MACE-MPA-0 (machine-learned potential) predicts that PbCuPt2O6 [Cmmm] has a lowest optical phonon at the zone centre (negative if imaginary) of 68.65 cm⁻¹.

HSE06 gives Ti2GaN [R-3m] (remark: without LO-TO splitting) a highest zone-center phonon frequency of 616 cm-1.

PBEsol predicts that Y4Ir3Au [#123] (+3% uniaxial deformation along [100], cell otherwise fixed) has an energy relative to the unstrained cell of 7.898 meV/atom and a uniaxial stress, positive in tension of 4.042 GPa.

HSE06 predicts that Ca3HfTiO7 [I4mm] has a calculated smallest direct gap of 3.670 eV.

PBEsol gives Ti2MnSe3S3 [#8] a net magnetic moment of 0.3 μB/atom.

PBEsol predicts that Co2In3Ni2 [#160] has a volume of 15 Å³/atom.

PBEsol gives Pt2AgSn4 [R-3m] a formation energy of -0.4 eV/atom.

MACE-MPA-0 (machine-learned potential) gives SrGa4Ge3 [#123] (remark: doubtful: it relaxed to a cell whose proportions differ from the given one's by over 8%) a formation energy of -0.1 eV/atom.

r2SCAN gives RhNiCu2Al4 [#38] a density of states within about 0.4 eV of the Fermi level of 0.288 states/eV per atom.

r²SCAN+D3(BJ) gives ScSF [#59] (remark: doubtful) a hole mass (harmonic mean over directions) of 0.615 m_e.

OFR2 gives CsAuTeSe2 [#15] a volume of 33 Å³/atom.

OFR2 predicts that rocksaline MgMoN2 has a volume of 10 Å³/atom. In experiments on it, the volume is 9.68 Å³/atom (298 K, diffraction).

r2SCAN gives PbMg2S3 [P3m1] a calculated smallest direct gap of 1.890 eV.

r2SCAN gives Rb2Cd2SbBi [#99] (at the lattice parameters of Rb2Cd2AsBi) a density of states within about 0.2 eV of the Fermi level of 0.068 states/eV per atom, a shear modulus (Hill average) of 11.96 GPa, a Young's modulus (Hill average) of 31.86 GPa, an elastic constant C11 of 60.03 GPa, an elastic constant C12 of 17.10 GPa and an elastic constant C13 of 20.96 GPa.

OFR2 predicts that AuCu3 [#25] has a reflectance at 589 nm of 68.34 %, a refractive index at 589 nm of 1.642, an extinction coefficient at 589 nm of 3.711, a refractive index at 193 nm of 1.233 and an extinction coefficient at 193 nm of 1.422.

r2SCAN predicts that KLaSiSe2S2 [#4] has a hole mass (harmonic mean over directions) of 1.333 m_e.

HSE06+D3(BJ) gives VPt3Se6Te2 [#156] (+1% uniaxial deformation along [11-20]) a net magnetic moment of 0.1 μB/atom.

PBE0 predicts that Zn3HgSe4 [#42] (Aem2 configuration) (remark: doubtful: it includes the strain energy of another functional's geometry) has an energy relative to the Pmm2 order of -3.017 meV/atom.

HSE06 predicts that Pb3Sn2S2Te3 [#160] has a formation energy of -0.4 eV/atom.

SOGGA predicts that C4H8N10O8 [#2] (remark: doubtful) has a hole mass (harmonic mean over directions) of 7.058 m_e.

HSE06+D3 gives C6H6N4O2 [#2] ((001) biaxial strain, ε = +3%) a lattice constant a of 5.170 Å, a lattice constant b of 7.251 Å, a lattice constant c of 9.875 Å, a density of 1.618 g/cm³, a mean distance to the nearest neighbour of 1.149 Å and a shortest distance from N to its first shell of neighbours of 1.011 Å. Experimentally, C6H6N4O2 (P-1) has a = 5.025, b = 7.098, c = 10.12 Å (single crystal, 153 K, single-crystal diffraction, on the paper's own axes).

TASK predicts that Ag2Te [#63] has a hole mass (harmonic mean over directions) of 0.346 m_e. When Ag2Te (β, Fm-3m) is measured, the hole mass is 1.5 m_e.

LDA predicts that Hf6CoGa2 [#189] (external pressure of 4 GPa) has a density of states within about 0.2 eV of the Fermi level of 1.049 states/eV per atom.

r2SCAN predicts that LiMoPO [#51] ((100) biaxial strain, ε = +1.2%) has a lattice constant a of 5.820 Å, a lattice constant b of 3.143 Å, a lattice constant c of 6.359 Å, a density of 4.279 g/cm³, a mean distance to the nearest neighbour of 2.069 Å and a shortest distance from P to its first shell of neighbours of 2.516 Å.

rVV10 gives BaMn2Ge2 [#139] (ferromagnetically ordered) a density of states within about 0.4 eV of the Fermi level of 0.644 states/eV per atom, a spin polarisation near the Fermi level of -40.37 % and a largest spin moment on one atom of 2.224 μB. When BaMn2Ge2 (I4/mmm) is measured, the ordered moment is 3.6 μB (for Mn, 2 K, neutron diffraction).

PBEsol gives CrNi6Sb [P4/mmm] (+0.8% uniaxial strain along [110]) a mean transverse strain of -0.246 %.

r2SCAN gives Cs2HgSe2 [C2/m] (-1.2% biaxial strain in the (001) plane) (remark: doubtful) a calculated band gap of 2.0 eV. Experiment gives unstrained Cs2HgSe2 (Pbam) an optical gap of 2.9 eV (powder, diffuse reflectance onset).

PBEsol+DMFT predicts that MnCu4Al5 [#123] has a largest lasting moment of a d shell in the paramagnet of 1.068 μB, a largest instantaneous moment of a d shell of 2.085 μB and a mass enhancement of the quasiparticles of 1.997.

SevenNet-0 (machine-learned potential) gives HfMoFe [#74] a volume of 16 Å³/atom.

HSEsol gives Sr2LuBiO6 [#12] a calculated smallest direct gap of 3.618 eV.

MS1 gives CuHgF5 [#12] (remark: doubtful: it includes the strain energy of another functional's geometry) a formation energy of -1.4 eV/atom.

r2SCAN gives BaSrPb2Se4 [#10] a mean distance from the Pb site to its 6 nearest neighbours of 3.138 Å.